Calculations on columbite-type tin(IV) oxide (ε_biax = +0.8% in the (001) plane) with DFT (LDA) yield a calculated direct band gap of 1.344 eV. When SnO2 (Pbcn) is measured, the band gap is 3.74 eV (film, optical transmission). With GW (G0W0@r2SCAN), we obtain for tetragonal scheelite bismuth orthovanadate a calculated direct band gap of 3.474 eV. With DFT-HSE06, we obtain for AlBN2 [P-4m2, tetragonal] (at p = 2.5 GPa) a calculated direct band gap of 4.415 eV. Calculations on Mg4RbP2Sb [P4/mmm, tetragonal] (using the RbMg4P2As cell parameters) with MVS yield a calculated direct band gap of 1.700 eV. With DFT (LDA), we obtain for magnesium carbonate [P321, trigonal] (-1% [0001] uniaxial strain) a calculated direct band gap of 5.106 eV. With M05-2X, we obtain for theta-aluminium oxide (-1% [010] uniaxial strain) a calculated direct band gap of 10.62 eV. Measurements on unstrained Al2O3 (sapphire, R-3c) find a band gap of 9.0 eV. With DFT-HSE06, we obtain for Ga4N3P [P-43m, cubic] a calculated direct band gap of 0.711 eV. Calculations on GeSe2O6 [P21/c] with DFT-r2SCAN yield a calculated direct band gap of 4.795 eV. Measurements on GeSe2O6 (P21/c) find a band gap of 5.27 eV (powder, optical diffuse reflectance). Calculations on Y4InAl2N7 [R3m] (on the lattice of Sc4InAl2N7) with DFT-HSE06 yield a calculated direct band gap of 1.993 eV. With DFT-r2SCAN, we obtain for Pb2Cd4SSe5 [P3m1, trigonal] a calculated direct band gap of 1.490 eV. With DFT-HSE06, we obtain for ZnPb3Se2Te2 [R-3m, rhombohedral] (using the Pb3CdSe2Te2 cell parameters) a calculated direct band gap of 0.884 eV. Calculations on K2HgSnSe4 [I-42m] with MVS yield a calculated direct band gap of 2.672 eV. With DFT-PBEsol, we obtain for MgZn2Te3 [P3m1] a calculated direct band gap of 1.308 eV. With r2SCAN+D3(BJ), we obtain for In5PAs4 [I-4m2] a calculated direct band gap of 0.332 eV. With MGGAC, we obtain for barium zinc oxide [R-3m, rhombohedral] (at p = 2 GPa) a calculated direct band gap of 3.654 eV. Calculations on CuKO [I4/mmm, tetragonal] with DFT-HSE06 yield a calculated direct band gap of 2.918 eV.